First-principles data

PET-OMAD-S (machine-learned potential) gives La₃Cu₂Zn [P4/mmm] a bulk modulus B of 58 GPa.
PET-OMAD-S (machine-learned potential) gives Ba₂InSe₄ [P2₁/m] a bulk modulus B of 31 GPa.
DFT-PBEsol gives Pt₂Ni₃Cu₅ [P6̄m2] a bulk modulus B of 208 GPa.
PET-OMAD-S+D3(BJ) (machine-learned potential) predicts that In6TeS3Se2 [Cm] has a bulk modulus B of 34 GPa.
PET-OMat-S (machine-learned potential) predicts that MnFeCo3PtNi2 [P2/m] has a bulk modulus B of 177 GPa.
EAM (force field) predicts that Ni₂CuAl₄ [R3m] (remark: doubtful: it relaxed to a cell whose proportions differ from the given one's by over 8%) has a bulk modulus B of 83 GPa.
MACE-MPA-0 (machine-learned potential) gives K2YO6I [Fm-3m] a bulk modulus B of 110 GPa.
DFT-PBEsol gives Ba₃In₂Bi₄ [C2/m] a bulk modulus B of 29 GPa.
PET-OMAD-S (machine-learned potential) predicts that Sr2NiSbO6 [Fm-3m] has a bulk modulus B of 154 GPa.
DFT-PBEsol predicts that Au₃Zn [P6̄m2] has a bulk modulus B of 156 GPa.
r²SCAN+D3(BJ) predicts that AlGa₅Te₆ [Cm] has a bulk modulus B of 25 GPa.
PET-MAD-S 1.6 (machine-learned potential) gives Nb₃Ru₃GeSi₂ [P6̄2m] a bulk modulus B of 209 GPa.
DFT-PBEsol gives Ba2Pd6AlSb [R-3m] a bulk modulus B of 83 GPa.
HISS predicts that BeZnCd₂SeTe₃ [Cm] has a bulk modulus B of 51 GPa.
DFT-HSE06 gives MnP-type NiSi [Pnma] a bulk modulus B of 167 GPa. Measurements on it find a bulk modulus of 165 GPa (powder, 300 K, synchrotron X-ray diffraction in a diamond anvil cell).
PET-OMAD-S (machine-learned potential) predicts that V₅Mo₇ [C2/m] has a bulk modulus B of 223 GPa.